Within HSE06 hybrid DFT, Ba3Lu2O6 (I4/mmm) (remark: doubtful: it includes the strain energy of another functional's geometry) is found to have a formation energy of -3.1 eV per atom.

Within PET-MAD-S 1.6 (machine-learned potential), N2 Nb1 Zr1 (P4/mmm) is found to have a volume of 11 Å³ per atom.

Within r2SCAN meta-GGA, Cd3 Se4 Zn1 (R3m) is found to have a lowest optical phonon at the zone centre (negative if imaginary) of 28.18 cm⁻¹, a mean lattice thermal conductivity at 300 K of 4.465 W/(m K), a lattice thermal conductivity across the c axis at 300 K of 4.571 W/(m K) and a mean lattice thermal conductivity at 300 K with a single isotope of each element of 4.548 W/(m K).

Ca4 O13 Sc6 (I-43m) was studied in TM, where its volume equals 18 Å³ per atom.

Within DFT (PBEsol), Sn3Si (P-4m2) is found to have a volume of 31 Å³ per atom.

Bi1 K2 S4 Y1 (P2/m) (+1.5% uniaxial strain along [100]) was studied in HSE06 hybrid DFT, where its lowest optical phonon at the zone centre (negative if imaginary) equals 48.47 cm⁻¹.

Br5 Cl1 I2 Pt2 (Cm) was studied in HSE06+D3(BJ) (remark: doubtful), where its energy of mixing from PtCl3I and PtBr3I in the C2/m structure equals 10.20 meV/atom.

Within r2SCAN meta-GGA, Al1 Li1 O2 (R-3m) is found to have a volume of 10 Å³ per atom. Experiment gives Al1 Li1 O2 (P41212) a volume of 10.43 Å³/atom (345 K, diffraction).

Within HSE06 hybrid DFT, Ba1 H6 Ir1 (R-3m) is found to have a calculated band gap of 0.0 eV.

Within PET-MAD-S 1.6 (machine-learned potential), Cs1 Fr1 H4 Pt2 Rb2 (Amm2) is found to have a transverse speed of sound in a polycrystal of 0.998 km/s and an elastic Debye temperature of 113.4 K.

B1 Ba2 Cl1 O3 (P-3m1) was studied in HISS+SOC, where its volume equals 20 Å³ per atom.

Au1 Mg1 Pd2 (P4/mmm) was studied in rVV10, where its density of states within about 0.2 eV of the Fermi level equals 0.530 states/eV per atom and its mean Fermi velocity equals 5.177 10⁵ m/s.

Be5 Pt1 (F-43m) (+1.12% shear strain between [001] and [110]) was studied in DFT (PBEsol) (remark: doubtful: the gap is so narrow that the bands may be crossed or inverted), where its calculated smallest direct gap equals 0.762 eV.

Within r2SCAN meta-GGA, VNi2Ga (Fm-3m) is found to have a lowest optical phonon at the zone centre (negative if imaginary) of 139.3 cm⁻¹.

Within mTASK, Ca1 O6 Sr1 Zr2 (Imm2) (remark: doubtful) is found to have a hole mass (harmonic mean over directions) of 0.873 m_e.

Within SG4, Ag1 Mo1 Ta1 W1 (Cmm2) is found to have a density of states within about 0.2 eV of the Fermi level of 0.773 states/eV per atom, a mean Fermi velocity of 4.544 10⁵ m/s, a Drude plasma energy (mean over directions) of 6.064 eV and a resistivity times mean free path, ρλ (mean over directions) of 7.937 10⁻¹⁶ Ω m².